DFT results

crystal	space group	system	theory	remark	result	experiment
HfVSe₂Te₂	P3m1	at 1.5 GPa	rev-vdW-DF2	-	cell volume per atom 24 A^3/atom	-
Hf₃NbSe₇Te	P3m1	-	r2SCAN+rVV10	-	cell volume per atom 25 A^3/atom	-
CoPSe	P2₁3	-	r2SCAN meta-GGA	-	K_0 145 GPa	-
Sr₃HfTiO₇	I4mm	+2.25% (110) biaxial strain	GGA-PBEsol	-	calculated lowest direct bandgap 2.050 eV	-
CuRuTa2	P4/mmm	-	PET-OMat-S (machine-learned potential)	-	Hill-averaged shear modulus G_H 32.48 GPa; Hill-averaged Young's modulus 92.79 GPa; C11 227.8 GPa; C12 218.2 GPa; C13 205.8 GPa; C33 232.7 GPa	-
ScCu₅Sb	P4/mmm	-	MS-PBEl	doubtful: it includes the strain energy of another functional's geometry	formation energy per atom 0.0 eV atom⁻¹	-
SnPd₄In	Cmmm	-	GGA-PBEsol	-	lowest q = 0 optical phonon frequency ν_opt (minus sign if imaginary) -42.21 1/cm	-
Fe₃Ni₂	P4/mmm	-	r2SCAN meta-GGA	-	DOS near E_F (about ±0.2 eV) 0.657 states/eV per atom; near-E_F spin polarization -60.68 %; largest local magnetic moment (spin contribution) 2.955 μ_B	Fe0.6Ni0.4 (alloy, Fm-3m): ordered moment = 2.44 μB (polycrystal, for Fe, 298 K, disordered, neutron scattering)
ZrCo₅	F-43m	-	SevenNet-l3i5 (machine-learned potential)	-	cell volume per atom 13 A^3/atom	-
Co₉InSn₂	P-3m1	keeping the Co₉AuSn₂ lattice	GGA-PBEsol	-	net magnetization 1.0 μB/atom	-
ZrTiCu	Cmmm	-	HSE06 hybrid DFT	-	cell volume per atom 17 A^3/atom	-
Na3Ag3As2	R-3m	+1.2% uniaxial strain along [1-100]	GGA-PBEsol	-	strain energy per atom 0.291 meV/atom; σ (uniaxial, tension positive) 0.407 GPa	-
MoNbS₄	P-6m2	-	DFT-LDA	-	formation energy per atom -1.2 eV atom⁻¹	-
FeTi₂Te₄	C2/m	-	r2SCAN+rVV10	-	calculated band gap 0.0 eV	-
CrCo3	P63/mmc	-	GGA-PBEsol	-	cell volume per atom 10 A^3/atom	-
Pt₅InGe	P4/mmm	-	GGA-PBEsol	-	K_0 218 GPa	-
cubic TiAl₃	-	-	optB88-vdW	-	C44 66.24 GPa; Poisson's ratio (Hill) 0.236; longitudinal wave speed c_L in a polycrystal 7.369 km/s; transverse sound velocity v_t of the polycrystalline aggregate 4.332 km/s; elastic Debye temperature θ_D 567.0 K	TiAl3 (I4/mmm): Poisson's ratio = 0.18; TiAl3 (I4/mmm): Debye temperature = 681 K (single crystal, 295 K, from elastic constants, ultrasonic velocities)
SOI₂	P2₁/m	keeping the SOBr₂ lattice	HSE06+D3(BJ)	-	calculated lowest direct bandgap 1.682 eV	-
Hf3Pt2NiSi3	Imm2	-	SCAN	-	harmonic average of the effective mass of holes over crystal directions 0.787 m_0	-
Mg₂BeCd₃Te₆	P3m1	-	r2SCAN meta-GGA	-	CBM effective mass 0.15 m_0	-
chalcopyrite AgAlS₂	-	-	evGW0@r2SCAN	-	calculated band gap 3.4 eV	band gap = 3.13 eV (chalcopyrite)
Mg₂MnCl₆	C2/m	spins antiparallel between neighbouring (010) planes	HSE06 hybrid DFT	-	calculated band gap 5.0 eV	-
CsAlS2	C2/c	-	SCAN	-	cell volume per atom 31 A^3/atom	-
Cs₂SrTe₂	Ibam	-	GGA-PBEsol	-	cell volume per atom 52 A^3/atom	-